DFT results

Pt₂AgCu₅ in I4/mmm by DFT-PBEsol → incompressibility 189 GPa
ordered ZnIn₀.₅Ga₁.₅O₄ in R3̄m by DFT-HSE06 → calculated VBM–CBM gap 3.8 eV
AlPN2 in P-4m2 by DFT-PBEsol (remark: without LO-TO splitting) → highest-frequency Γ mode without LO–TO splitting 579 cm^-1
Li₂SnF₆ in P3̄1m by HSE06+BSE → exciton binding energy (lowest direct state) 2.443 eV, lowest optically allowed excitonic transition energy 5.743 eV, RI at 589 nm (incl. excitons) 1.536
TiRu₂PtAl₂ in Cmmm by DFT-PBEsol (remark: without LO-TO splitting) → highest-frequency Γ mode without LO–TO splitting 350 cm^-1
Co₂NiAl in P4/mmm by DFT-HSE06 → V/N 12 A^3/atom
CaLaFe2C2 in Imma by DFT-r2SCAN → mean interatomic distance between lanthanum and its 13 nearest neighbouring atoms 3.111 angstrom
KPbSeI in R3m by rMS-RPBEl (remark: doubtful) → hole effective mass (harmonic mean over directions) 1.400 m_0
HfV₄Se₁₀ in P3̄m1 by r2SCAN+rVV10 → near-Fermi-level density of states (DOS, window half-width ≈ 0.4 eV) 0.542 states/eV per atom, DOS spin polarization near EF 77.96 %, maximum local spin moment 1.376 μB
YGaN₂ in I4̄2d by DFT-PBEsol → lowest optical phonon frequency at Γ (imaginary shown as negative) 165.5 cm^-1, ⟨ε∞⟩ 7.387, directionally averaged long-wavelength refractive index 2.718, Δn (ne − no) -0.226
RuPSe in P2₁/c, +2.25% equibiaxial strain in (001), other strain components zero by DFT-r2SCAN → lowest optical phonon frequency at Γ (imaginary shown as negative) 133.8 cm^-1
zincblende BP in F4̄3m by r2SCANh → calculated direct gap Eg,dir 4.248 eV [observed: BP (F-43m): smallest direct gap = 4.25 eV (film, photo- and electroreflectance)]
ordered Sc₃SiTe₀.₅Se₁.₅ in C2 by DFT-r2SCAN → ΔHf -1.5 eV per atom
Ir3In2Al in P4/mmm, +1.2% biaxial strain in the (001) plane by DFT-r2SCAN (remark: without LO-TO splitting) → highest-frequency Γ mode without LO–TO splitting 355 cm^-1
ordered Hf₀.₅Ti₁.₅P in I4mm by AM05 → ΔHf -1.2 eV per atom
AlGa₂BSb₃As in Pm by DFT-PBEsol → ΔHf 0.0 eV per atom